First-principles data

When HfTaC2 (No. 10) is calculated with vdW-DF, the density of states within about 0.4 eV of the Fermi level is 0.263 states/eV per atom.

When CdI2-type TiTe2 is calculated with PBE+D3(BJ), the density of states within about 0.2 eV of the Fermi level is 0.472 states/eV per atom and the mean Fermi velocity is 4.565 10⁵ m/s.

We ran MACE-MPA-0+D3(BJ) (machine-learned potential) on Pb3ZrTi2O9 (No. 6) (+3.6% biaxial strain in the (001) plane, other dimensions held) and found that its energy relative to the unstrained cell is 25.17 meV/atom and its mean in-plane stress, positive in tension is 7.581 GPa.

When Ca3In (No. 225) is calculated with DFT (PBE), the volume is 32.7 Å³/atom.

When CdSnO2 (P4mm) (at 2 GPa) is calculated with SevenNet-l3i5+D3(BJ) (machine-learned potential), the volume is 15.1 Å³/atom.

We ran rVV10 on brucite-type H2FeO2 and found that its shear modulus (Hill average) is 30.73 GPa, its Young's modulus (Hill average) is 77.85 GPa, its elastic constant C11 is 114.3 GPa, its elastic constant C12 is 37.59 GPa, its elastic constant C13 is 33.31 GPa and its elastic constant C33 is 74.87 GPa.

When a two-dimensional (2D) nanosheet of SnGePCl is calculated with HSE03, the ionization energy is 5.68 eV.

When Li3Pb (No. 225) is calculated with PET-OMAD-S (machine-learned potential), the shear modulus (Hill average) is 14.20 GPa, the Young's modulus (Hill average) is 35.96 GPa, the elastic constant C11 is 31.76 GPa, the elastic constant C12 is 22.62 GPa, the elastic constant C44 is 28.88 GPa and the Poisson's ratio (Hill average) is 0.267.

We ran DFT (PBE) on SnTiC2 (No. 166) (-2.4% biaxial strain in the (0001) plane) and found that its volume is 11.7 Å³/atom.

When In3GaPSb3 (No. 25) (+1.5% biaxial strain in the (001) plane) is calculated with PBEsol+D3, the volume is 31.0 Å³/atom.

We ran DFT (PBEsol) on Li2TaNbO6 (No. 146) (remark: doubtful) and found that its mean electron effective mass is 3.38 m_e.

We ran rigid-ion Morse (force field) on Fe2O3 (No. 167) (+0.5% uniaxial strain along [1-100]) and found that its energy relative to the unstrained cell is 0.204 meV/atom and its uniaxial stress, positive in tension is 1.397 GPa.

When Tl2CdSnTe4 (No. 121) (-0.75% uniaxial strain along [110]) is calculated with DFT (PBE), the lattice constant a is 8.667 Å, the lattice constant c is 7.320 Å, the density is 6.947 g/cm³, the mean distance to the nearest neighbour is 3.031 Å, the shortest distance from Tl to its first shell of neighbours is 3.632 Å and the longest distance from Tl to its first shell of neighbours is 3.724 Å. Experimentally, unstrained Tl2CdSnTe4 (I-42m) has a = 8.425 Å.

When SnS2 (No. 227) is calculated with DFT-LDA (remark: doubtful: it includes the strain energy of another functional's geometry), the formation energy is -0.51 eV/atom. In the lab, SnS2 (P-3m1) shows a formation enthalpy of -167.4 kJ/mol, or -0.5783 eV/atom (298 K).

We ran revPBE+D3(BJ) on In2PSb (R-3m) (on the lattice of In2AsSb) and found that its computed band gap is 0.00 eV.

We ran DFT (PBE) on HfTa3O8 (No. 47) (-4.5% uniaxial strain along [010]) and found that its density of states within about 0.4 eV of the Fermi level is 0.441 states/eV per atom.

We ran DFT-LDA on InBAsSb (No. 25) (remark: without LO-TO splitting) and found that its highest zone-center phonon frequency is 650 cm-1.

When KNaS (Pnma) is calculated with GLLB-SC, the computed band gap is 5.93 eV.

When B2 MgAg (Pm-3m) is calculated with DFT (PBE) (remark: without LO-TO splitting), the highest zone-center phonon frequency is 196 cm-1.

When Al4P2AsSb (No. 25) (+1.5% uniaxial strain along [001]) is calculated with GFN1-xTB (tight binding) (remark: without LO-TO splitting), the highest zone-center phonon frequency is 406 cm-1.

When layered perovskite Sr2VO4 is calculated with WC, the density of states within about 0.4 eV of the Fermi level is 0.286 states/eV per atom, the spin polarisation near the Fermi level is 77.43 % and the largest spin moment on one atom is 0.747 μB.

When InAlNSb (P3m1) is calculated with DFT (PBEsol), the volume is 21.4 Å³/atom.

When Si6C5Ge (Cm) (+1% biaxial strain in the (001) plane, other dimensions held) is calculated with DFT (PBE), the mean distance to the nearest neighbour is 1.945 Å, the shortest distance from C to its first shell of neighbours is 1.870 Å and the longest distance from C to its first shell of neighbours is 2.049 Å.

We ran rigid-ion Morse (force field) on GeSi3O8 (No. 81) (+2% uniaxial strain along [100]) and found that its volume is 18.0 Å³/atom.